Simulation summary

fluorite-type cobalt disilicide (No. 225), -1% biaxial strain in the (001) plane; DFT-PBEsol; volume per atom: 12 Å³ per atom; vs observed: unstrained CoSi2 (Fm-3m): volume 12.87 Å³/atom (diffraction)
lithium zinc antimonide (LiZnSb) (No. 186), +1.2% uniaxial strain along [010]; DFT (LDA); cell length a: 4.362 angstrom; unit-cell parameter c: 6.994 angstrom; volumetric mass density: 5.642 g cm⁻³; mean nearest-neighbor separation: 2.671 angstrom; distance from antimony to the closest atom in its first coordination shell: 2.634 angstrom; longest Sb bond length in the first coordination shell: 3.221 angstrom; vs observed: unstrained LiZnSb (GaGeLi type, P63mc): a = 4.431, c = 7.157 Å (diffractometer), density 5.222 g/cm³
LiLaV2O7 (No. 119); DFT (r2SCAN); harmonic mean of the directional hole effective masses: 1.342 m_e
Co2FeTl (No. 225); SevenNet-l3i5 (machine-learned potential); lowest optical-branch frequency at the BZ center (negative for an imaginary mode): 127.3 cm^-1
Yb2SO (No. 123); DFT-PBE; volume per atom: 18 Å³ per atom
InGaAlSb3 (No. 8), started as Cm (form 2); DFT-PBEsol; energy relative to the Cm phase (form 1): -5.24 meV/atom
RbCuTe (P4/nmm), +1% biaxial strain in the (001) plane; DFT-PBEsol; lowest optical-branch frequency at the BZ center (negative for an imaginary mode): -38.91 cm^-1
TaReS2Se2 (No. 156); PET-OMat-S (machine-learned potential) (remark: doubtful: it includes the strain energy of another functional's geometry); formation enthalpy: -0.5 eV per atom